DFT results

| compound | symmetry | system | theory | remark | result | experiment |
|---|---|---|---|---|---|---|
| ordered In$_{0.2}$Ga$_{0.8}$P | No. 160 | - | MACE-MPA-0 (machine-learned potential) | - | E$_{f}$ -0.37 eV/atom | - |
| HfC | I4/mmm | S substituting for C, under +1% of biaxial strain in the (001) plane, 1 in 16 | PBEsol | doubtful | substitution energy -1.03 eV | - |
| 1T-PtS$_{2}$ | - | two-dimensional structure, 2 ML | PBE | - | IP 5.57 eV | - |
| Co$_{2}$CuAl(001) | No. 15 | 6.2 Å thick film | r2SCAN | - | D(E) averaged from about 0.2 eV below to about 0.2 eV above E$_{F}$ 0.524 states/eV per atom; spin polarisation in the vicinity of the Fermi level -38.33 %; max. atomic spin moment m$_{s}$ 1.818 μ_B | - |
| ordered Co$_{2}$Hf$_{0.5}$Zr$_{0.5}$Si$_{2}$ | No. 123 | - | PET-OMat-S (machine-learned potential) | - | VRH shear modulus G 98.84 GPa; Young's modulus E in the Hill approximation 250.5 GPa; elastic stiffness constant C$_{11}$ 288.1 GPa; elastic stiffness constant C$_{12}$ 130.6 GPa; elastic stiffness constant C$_{13}$ 118.3 GPa; elastic stiffness constant C$_{33}$ 303.2 GPa | - |
| ordered Hf$_{0.5}$Zr$_{0.5}$Fe$_{2}$ | No. 187 | - | PET-OMat-S (machine-learned potential) | - | elastic stiffness constant C$_{44}$ 55.33 GPa | - |
| NbNi$_{3}$(100) | No. 59 | 4.2 Å thick film | r2SCAN+rVV10 | doubtful: it includes the strain energy of another functional's geometry | E$_{surf}$ 2.64 J/m2 | - |
| rhombohedral GeBiSbTe4 | No. 160 | - | HSE06@PBE | - | calculated largest E$_{g}$ near the Fermi energy 0.622 eV; calculated highest occupied to lowest unoccupied eigenvalue gap 0.622 eV | GeBiSbTe4 (trigonal, R-3m): band gap = 0.2 eV |
| ordered SnS$_{1.5}$Se$_{0.5}$ | No. 8 | two-dimensional structure, layer count 1 | PBEsol+D3(BJ) | - | hole effective mass (harmonic mean over directions) 0.452 m0 | - |
| TiTaGe$_{2}$Si$_{2}$(110) | No. 22 | 8.4 Å thick film | PBEsol | - | E$_{surf}$ 2.34 J/m2 | - |
| Ni3PtSi4 | Pm | Co substituting for Ni (site 2 of 3), 1 in 12 | LDA | - | D(E) averaged from about 0.4 eV below to about 0.4 eV above E$_{F}$ 0.289 states/eV per atom | - |
| zinc-blende GaAs | F-43m | (110) surface, 12.2 Å film | RPBE | - | calculated E$_{g}$ 0.83 eV | bulk GaAs (zincblende, F-43m): band gap = 1.5 eV |
| WCo(11-20) | No. 187 | 4.0 Å thick film | PBEsol | - | workfunction 4.29 eV | - |
| h-MgO(11-20) | - | 5.3 Å thick film | LDA | - | IP 5.53 eV | MgO (Fm-3m): ionisation energy = 9.1 eV (UPS) |
| HfZrS2Se2 | Cm | sheet, 1 layer | LDA | - | calculated E$_{g}$ 0.56 eV | - |
| ordered Cs$_{0.5}$Rb$_{0.5}$GeBr$_{3}$ | No. 6 | neutral Ge interstitial, 30-atom cell, chemical potentials of the pure elements | AM05 | doubtful: it includes the strain energy of another functional's geometry | formation enthalpy 1.48 eV | - |
| ordered Hf$_{0.5}$Zr$_{0.5}$S$_{2}$ | No. 12 | two-dimensional structure, 2 ML | optB88-vdW | - | hole effective mass (harmonic mean over directions) 0.264 m0 | - |
| MgSnSTe(11-20) | No. 160 | 10.1 Å thick film | SevenNet-l3i5 (machine-learned potential) | - | E$_{surf}$ 0.32 J/m2 | - |
| RuFe$_{2}$Ni$_{3}$ | No. 123 | - | PBE | - | D(E) averaged from about 0.2 eV below to about 0.2 eV above E$_{F}$ 0.901 states/eV per atom; spin polarisation in the vicinity of the Fermi level -15.18 %; max. atomic spin moment m$_{s}$ 2.682 μ_B | - |
| Bi2OS2 | P4/nmm | - | HSEsol | - | calculated lowest direct band-gap energy E$_{dir}$ 1.175 eV | optical gap = 0.99 eV (from a Tauc plot that assumes a direct transition, at an unstated temperature, by diffuse reflectance, on a powder) |
| L21 Co$_{2}$FeAl | - | Ga replacing Fe, on 1 of 8 sublattice sites | WC | doubtful: the average over energy may be far from the value at the Fermi level itself, and can even change the other way | spin polarisation in the vicinity of the Fermi level 2.92 % | - |
| zinc-blende InP | F-43m | (110) surface, 10.4 Å film | PBEsol | - | mean distance to the closest neighbouring atom 2.527 Å; slab thickness d between the centres of the outermost atoms 8.763 Å; minimum distance between any two atoms 2.508 Å | - |
| LaAu2 | - | (110) film, about 8 Å thick, with In for the outermost Au | PBE | - | workfunction 3.37 eV | - |
| TaNbAs4 | Cm | (010) surface, 6.7 Å film | r2SCAN | doubtful | workfunction 4.64 eV | - |